IrPd2Zn5 in I4/mmm, #139 by r2SCAN -> V/N 14 A^3/atom
LaPt2Al3 in C2/m by r2SCAN -> V/N 19 A^3/atom
IrBi4 in I41/a, #88 by r2SCAN+rVV10 -> V/N 28 A^3/atom [experiment: IrBi4 (R-3m): volume = 31.76 Å³/atom (293 K, diffraction)]
Tl2GaCrO6 in C2/m, #12 by r2SCAN -> V/N 11 A^3/atom
Ca2NiC2 in C2/c, #15 by r2SCAN -> V/N 17 A^3/atom
AcPtSn2 in Cmcm, #63 by r2SCAN -> V/N 27 A^3/atom
Fr5NbS4Cl2 in Amm2, #38 by r2SCAN+rVV10 -> V/N 41 A^3/atom
Cs4Ac3BiS8 in R-3m by r2SCAN+rVV10 -> V/N 33 A^3/atom
RuIr2 in Immm, #71 by r2SCAN -> V/N 14 A^3/atom
LaNi in Pnma, #62 by r2SCAN -> V/N 23 A^3/atom
BaCa2Au6 in Immm, #71 by r2SCAN -> V/N 25 A^3/atom
Na2CaMnCl6 in R3, #146 by r2SCAN+U+rVV10 -> V/N 24 A^3/atom
Sc3CoIr2 in P-3m1 by r2SCAN -> V/N 16 A^3/atom
Ba6Rh2Te in P-31m, #162 by r2SCAN -> V/N 47 A^3/atom
Cs2PbPoSe in P21/m by r2SCAN+rVV10 -> V/N 49 A^3/atom
Zr4InN2 in Cmcm, #63 by r2SCAN -> V/N 17 A^3/atom